DFT results

[GGA-PBEsol] LiCdPtSn in F-43m, on the lattice of LiMgPtSn: mean density of states in a window of roughly ±0.2 eV centred on EF = 0.258 states/eV per atom, ⟨vF⟩ = 9.963 10⁵ m/s
[GGA-PBEsol] ordered In1.5Al0.5NSb in Pmm2, keeping the Ga3AlN2Sb2 lattice: calculated Eg = 0.00 eV
[PBEsol+SOC] TiN in Fm-3m, keeping the ZrN lattice: mean density of states in a window of roughly ±0.2 eV centred on EF = 0.565 states/eV per atom, ⟨vF⟩ = 5.618 10⁵ m/s
[GGA-PBEsol] Hf3Si3N8 in R3: electron band mass = 1.02 m_e
[r²SCAN+rVV10] ordered Sn0.3Si0.7 in R3m: formation energy from the elements = 0.15 eV per atom
[rev-vdW-DF2] CrSe2 in P63/mmc: atomic volume = 18.8 Å³/atom
[GGA-PBE] ordered Hf0.5Ti0.5Si2 in Amm2, ε_[100] = +1.5%, uniaxial: atomic volume = 15.5 Å³/atom
[GGA-PBEsol] HfCoNiSi2 in I-4m2: total magnetic moment per atom = 0.09 μ_B/atom
[GGA-PBE] Cu3Al5 in Pmm2, -2.25% strain along the [001] axis, no transverse cell relaxation: mean density of states in a window of roughly ±0.2 eV centred on EF = 0.334 states/eV per atom, uniaxial tensile stress (negative in compression) = -3.567 GPa
[GGA-PBE] zircon LuVO4, +4.5% strain along the [001] axis, no transverse cell relaxation: calculated Eg = 2.78 eV [experiment: unstrained LuVO4 (I41/amd): band gap = 3.79 eV (normal-incidence reflectance maximum)]
[PBEsol+SOC] ordered W0.5Mo0.5S2, nanosheet, biaxial in-plane strain ε = +2.25%: electron affinity χ = 4.37 eV
[GGA-PBEsol] Ti3VO8 in Cmmm, (001) in-plane biaxial strain of +2.4%: highest spin moment of any atom = 0.812 μ_B, strain energy Es = 12.39 meV per atom, half-trace of the in-plane stress tensor (compression negative) = 8.232 GPa
[GGA-PBEsol] Nb2RuCo3 in P63/mmc: total magnetic moment per atom = 0.18 μ_B/atom
[GGA-PBE] VSnHfSe6 in P3m1 (remark: doubtful: it includes the strain energy of another functional's geometry): formation energy from the elements = -0.72 eV per atom
[r²SCAN] bütschliite K2CaC2O6: lattice constant a = 5.396 Å, unit cell dimension c = 17.97 Å, density = 2.620 g/cm^3, mean NN distance = 1.666 Å, shortest center-to-vertex distance in the K coordination polyhedron = 2.828 Å, d_max from K to its first coordination shell = 2.945 Å [experiment: a = 5.38, c = 18.12 Å (bütschliite), density = 2.61 g/cm³ (bütschliite, X-ray density)]
[GFN1-xTB (tight binding)] ordered Sn0.2Si0.3Ge0.5 in R3m, -2.25% (11-20) biaxial strain, out-of-plane dimension fixed: strain energy Es = 13.28 meV per atom, half-trace of the in-plane stress tensor (compression negative) = -3.944 GPa